Calculated properties

[r2SCAN0] monoclinic Cs2SnP2Se6 in P21/c, No. 14, structure from r2SCAN with the rVV10 vdW correction: theoretical energy band gap = 3.6 eV; vs experiment: band gap = 2.06 eV (monoclinic)
[HSEsol] cubic Cd4As2Br3 in Pa-3, No. 205: theoretical energy band gap = 1.8 eV
[DD-r2SCANH] DyNiSb in F-43m, on the r2SCAN structure (remark: 4f levels left out): theoretical energy band gap = 0.6 eV; vs experiment: band gap = 0.13 eV (quoted experiment)
[DFT-r2SCAN] spinel ZnGa2O4 in Fd-3m: theoretical energy band gap = 3.2 eV
[HISS] P-phase sodium metaniobate, at the r2SCAN geometry: theoretical energy band gap = 4.6 eV; vs experiment: band gap = 3.4 eV (approximate typical value)
[PBE0] antifluorite K2Se in Fm-3m, on the r2SCAN+rVV10 structure: theoretical energy band gap = 3.7 eV
[DFT-HSE06] Nowotny chimney-ladder Mn15Si26, at the r2SCAN geometry: theoretical energy band gap = 0.3 eV; vs experiment: band gap = 0.7 eV (single crystal, thermal gap, extrapolated to 0 K, corrected for MnSi precipitates, resistivity vs temperature)
[HISS] FeSi-type OsSi in P213, on the r2SCAN structure: theoretical energy band gap = 1.4 eV; vs experiment: band gap = 0.34 eV (cubic FeSi type, 300 K)
[DD-r2SCANH with spin-orbit coupling] monoclinic CsSbS2 in P21/c, No. 14, structure from r2SCAN with the rVV10 vdW correction: theoretical energy band gap = 3.2 eV
[HSE06+D3] scheelite-type NaIO4 in I41/a: theoretical energy band gap = 4.0 eV
[PBE0] rock salt chromium(III) nitride in Fm-3m, No. 225: theoretical energy band gap = 2.1 eV
[an optimally tuned hybrid with spin-orbit coupling] rhombohedral arsenous iodide in R-3, No. 148, structure from r2SCAN with the rVV10 vdW correction: theoretical energy band gap = 2.9 eV; vs experiment: band gap = 2.31 eV (90 K, indirect, optical absorption)